Task: estimate the PET-OMat-S (machine-learned potential) result for the (11-20) surface of SiSn in P63/mmc (7.6 Å film).
Answer: surface formation energy 0.58 J/m^2

Q: What does PBEsol give for wurtzite CdSe in P63mc?
A: The average volume per atom is 28.2 Å³ per atom.
Experimentally, CdSe (P63mc) has a volume of 28.05 Å³/atom (diffraction).

Q: What does PBEsol give for the (100) surface of Nb2C in Pnma (5.4 Å film)?
A: The surface formation energy is 3.41 J/m^2.

Q: What does MACE-MPA-0+D3(BJ) (machine-learned potential) give for B3 ZnO?
A: The E_f is -1.57 eV per atom.
In experiments on ZnO (hexagonal, P63mc), the formation enthalpy is -348 kJ/mol (293 K).

Q: What does PET-OMAD-S (machine-learned potential) give for AuInSn in C2/m?
A: The E_f is -0.13 eV per atom.

Q: What does LDA give for Ge3Sb2Se2STe3 in Cm (remark: doubtful)?
A: The mh* (harmonic average over directions) is 0.349 m_0.

Task: estimate the r²SCAN+D3(BJ)-ATM result for a freestanding sheet of NbMoSe4 in Pmma (2 layers).
Answer: cleaving energy 0.36 J/m^2

Q: What does RPBE give for the (11-20) surface of TaNbC2 in R-3m (9.5 Å film)?
A: The work function Φ is 3.73 eV.